Task: estimate the r2SCAN+rVV10 result for monoclinic Cs3S2H (P21/c, no. 14).
Answer: average volume per atom 35.6 Å3/atom

Q: What does r2SCAN+rVV10 give for monoclinic scandium bismuth telluride Sc6Bi5Te (C2/m, no. 12)?
A: The average volume per atom is 26.5 Å3/atom.

Task: estimate the r2SCAN+rVV10 result for orthorhombic Li-Rh-Cu compound Li2RhCu (Pmmm, no. 47).
Answer: average volume per atom 12.4 Å3/atom

Q: What does r2SCAN+rVV10 give for brannerite-type manganese metavanadate?
A: The average volume per atom is 10.9 Å3/atom.
In experiments on it, the volume is 11.39 Å³/atom (diffraction).

Q: What does DFT (r2SCAN) give for tetragonal Sm-Cu-Ga compound SmCu2Ga2 (P4/nmm, no. 129)?
A: The average volume per atom is 17.2 Å3/atom.

Task: estimate the DFT (r2SCAN) result for orthorhombic Ce-Rh-Al compound CeRhAl (Pnma, no. 62).
Answer: average volume per atom 19.8 Å3/atom

Q: What does r2SCAN+rVV10 give for RbReO4 (I41/a)?
A: The average volume per atom is 18.1 Å3/atom.

Task: estimate the DFT (r2SCAN) result for tetragonal thallium bismuth oxide TlBi2O6 (P42/mnm, no. 136).
Answer: average volume per atom 14.6 Å3/atom

Task: estimate the hybrid DFT (HSE06) result for TiMoN2 (P-6m2) (no spin).
Answer: average volume per atom 9.5 Å3/atom

Task: estimate the DFT (r2SCAN) result for monoclinic niobium telluride Nb2Te3 (C2/m, no. 12).
Answer: average volume per atom 27.1 Å3/atom

Task: estimate the DFT (r2SCAN) result for Sr3Mg4Si4 (Immm).
Answer: average volume per atom 23.8 Å3/atom

Task: estimate the DFT (r2SCAN) result for orthorhombic titanium silicide Ti3Si4 (Cmcm, no. 63).
Answer: average volume per atom 14.6 Å3/atom

Q: What does r2SCANh give for monoclinic Al16Zn16O15N16S (Cm, no. 8)?
A: The average volume per atom is 11.2 Å3/atom.

Q: What does DFT (r2SCAN) give for tetragonal niobium phosphide (I41md, no. 109)?
A: The average volume per atom is 16.0 Å3/atom.

Q: What does DFT (r2SCAN) give for Cr4GeS8 (F-43m)?
A: The average volume per atom is 18.5 Å3/atom.

Q: What does DFT (r2SCAN) give for TiV2C3 (Immm)?
A: The average volume per atom is 9.3 Å3/atom.

Task: estimate the DFT (r2SCAN) result for hexagonal Nb-Mn-Al compound Nb2Mn3Al (P63/mmc, no. 194) (non-spin-polarized).
Answer: average volume per atom 13.5 Å3/atom

Task: estimate the DFT (r2SCAN) result for triclinic bismuth niobium oxide Bi4Nb2O11 (P-1, no. 2).
Answer: average volume per atom 14.6 Å3/atom

Task: estimate the hybrid DFT (HSE06) result for monoclinic zinc beryllium telluride ZnBe2Te3 (Cc, no. 9).
Answer: average volume per atom 24.4 Å3/atom

Q: What does DFT (r2SCAN) give for trigonal cadmium perrhenate (P-3m1, no. 164)?
A: The average volume per atom is 18.2 Å3/atom.

Q: What does DFT (r2SCAN) give for cubic zirconium ditelluride (Fd-3m, no. 227)?
A: The average volume per atom is 32.5 Å3/atom.

Task: estimate the hybrid DFT (HSE06) result for monoclinic Sn2OI2 (C2/m, no. 12).
Answer: average volume per atom 33.5 Å3/atom

Task: estimate the DFT (r2SCAN) result for CuNiPdO4 (Imma).
Answer: average volume per atom 10.5 Å3/atom

Task: estimate the DFT (r2SCAN) result for zinc selenide.
Answer: average volume per atom 22.8 Å3/atom
In the lab, it shows a volume of 22.55 Å³/atom (diffraction).